Computed values

With PET-OMat-S (machine-learned potential), we obtain for ordered In0.25Ga0.75N [No. 160] (remark: without LO-TO splitting) a highest zone-center phonon of 683 cm⁻¹. With r2SCAN, we obtain for Mg6CdO7 [Immm] (remark: without LO-TO splitting) a highest zone-center phonon of 675 cm⁻¹. Calculations on orthorhombic zinc germanium nitride [No. 33] (uniaxial [100] strain of -1%) with PBEsol (remark: without LO-TO splitting) yield a highest zone-center phonon of 764 cm⁻¹. Experiment gives unstrained ZnGeN2 (Pna21) a highest zone-centre phonon of 785.9 cm⁻¹ (single crystal, polarized micro-Raman). Calculations on Ba2TlInBr5Cl [No. 1] with PBEsol (remark: without LO-TO splitting) yield a highest zone-center phonon of 179 cm⁻¹. Calculations on Ag3AuTe2 [No. 155] with PET-OMAD-S+D3(BJ) (machine-learned potential) (remark: without LO-TO splitting) yield a highest zone-center phonon of 210 cm⁻¹. Calculations on Tl4SbBi3 [No. 215] with HSE12s (remark: without LO-TO splitting) yield a highest zone-center phonon of 133 cm⁻¹. Calculations on YScCu [No. 107] with PBEsol (remark: without LO-TO splitting) yield a highest zone-center phonon of 185 cm⁻¹. With PET-MAD-S 1.6 (machine-learned potential), we obtain for Hg2BeSSe2 [No. 156] (remark: without LO-TO splitting) a highest zone-center phonon of 606 cm⁻¹.